Simulation summary

Q: What does r2SCAN give for orthorhombic In2GaN3 [Immm]?
A: The mean atomic volume is 11.6 A^3/atom.

Q: What does PBEsol give for ZrNbC2 [P4/mmm]?
A: The mean atomic volume is 11.8 A^3/atom.

Q: What does PBEsol give for rhombohedral LaCd [R-3m]?
A: The mean atomic volume is 28.8 A^3/atom.
Experiment gives LaCd (Pm-3m) a volume of 29.66 Å³/atom (diffraction).

Q: What does r2SCAN give for trigonal WTaN2 [P3m1]?
A: The mean atomic volume is 12.4 A^3/atom.

Q: What does r2SCAN give for rhombohedral ordered Al0.5Ga0.5N [R-3m]?
A: The mean atomic volume is 8.9 A^3/atom.

Task: estimate the SevenNet-l3i5 (machine-learned potential) result for trigonal B3As2Sb [P3m1].
Answer: mean atomic volume 15.2 A^3/atom

Q: What does PBEsol give for hexagonal NbAs [P63/mmc]?
A: The mean atomic volume is 17.4 A^3/atom.
Experiment gives NbAs (I41md) a volume of 17.39 Å³/atom (diffraction).

Q: What does PBEsol give for cubic Ta [Im-3m] (-0.75% biaxial strain parallel to (001))?
A: The mean atomic volume is 17.6 A^3/atom.
In the lab, unstrained Ta (Im-3m) shows a volume of 18.01 Å³/atom (diffraction).

Task: estimate the PBEsol result for PbSiO4 [I41md].
Answer: mean atomic volume 10.9 A^3/atom

Q: What does PBE give for trigonal YGaN2 [P3m1] (-1% biaxial strain parallel to (0001))?
A: The mean atomic volume is 15.0 A^3/atom.

Q: What does TPSS give for zinc blende InP [F-43m] (uniaxial strain ∥ [110]: -2.4%)?
A: The mean atomic volume is 26.0 A^3/atom.
Measurements on unstrained InP (F-43m) find a volume of 25.03 Å³/atom (diffraction).

Q: What does PBE give for trigonal NiCuAl3 [P3m1]?
A: The mean atomic volume is 14.4 A^3/atom.

Task: estimate the PET-MAD-S 1.6 (machine-learned potential) result for rock-salt SrTe [Fm-3m] (at 4 GPa).
Answer: mean atomic volume 34.0 A^3/atom

Q: What does PBEsol give for trigonal BaAlGeH [P3m1] (-1% biaxial strain parallel to (0001))?
A: The mean atomic volume is 20.5 A^3/atom.
When unstrained BaAlGeH (P3m1) is measured, the volume is 21.32 Å³/atom (300 K, diffraction).

Task: estimate the PET-OMAD-S (machine-learned potential) result for L10 CuPd [P4/mmm].
Answer: mean atomic volume 13.0 A^3/atom
As measured, CuPd (Pm-3m) has a volume of 13.34 Å³/atom (diffraction).

Q: What does PET-OMat-S (machine-learned potential) give for trigonal ordered AlP0.5Sb0.5 [P3m1] (-1.5% biaxial strain parallel to (0001))?
A: The mean atomic volume is 24.7 A^3/atom.

Q: What does r2SCAN give for fluorite-type AuGa2?
A: The mean atomic volume is 18.9 A^3/atom.
As measured, it has a volume of 18.57 Å³/atom (diffraction).

Q: What does Tersoff (force field) give for 3C-SiC [F-43m] (uniaxial strain ∥ [001]: -2%)?
A: The mean atomic volume is 10.3 A^3/atom.
Measurements on unstrained SiC (F-43m) find a volume of 10.35 Å³/atom (diffraction).

Q: What does PBEsol give for zinc blende Si0.5Ge0.5 [F-43m] (-0.5% biaxial strain parallel to (001))?
A: The mean atomic volume is 21.1 A^3/atom.

Task: estimate the PET-OMat-S+D3(BJ) (machine-learned potential) result for MgZnO2 [P-4m2] (+0.8% biaxial strain in the (100) plane).
Answer: mean atomic volume 12.1 A^3/atom

Task: estimate the PET-MAD-S 1.6 (machine-learned potential) result for rutile SnO2 (-0.8% biaxial strain parallel to (001)).
Answer: mean atomic volume 12.0 A^3/atom
Experimentally, unstrained SnO2 (P42/mnm) has a volume of 11.92 Å³/atom (diffraction).

Q: What does r2SCAN give for trigonal CaSr2Bi2 [P-3m1]?
A: The mean atomic volume is 38.9 A^3/atom.

Task: estimate the PET-OMat-S (machine-learned potential) result for cubic BAs.
Answer: mean atomic volume 14.0 A^3/atom
In the lab, BAs (F-43m) shows a volume of 13.63 Å³/atom (diffraction).

Q: What does PET-MAD-S 1.6+D3(BJ) (machine-learned potential) give for trigonal H2CdO2 [P-3m1] (-1.6% biaxial strain parallel to (0001))?
A: The mean atomic volume is 9.6 A^3/atom.
When unstrained H2CdO2 (Cm) is measured, the volume is 9.85 Å³/atom (diffraction).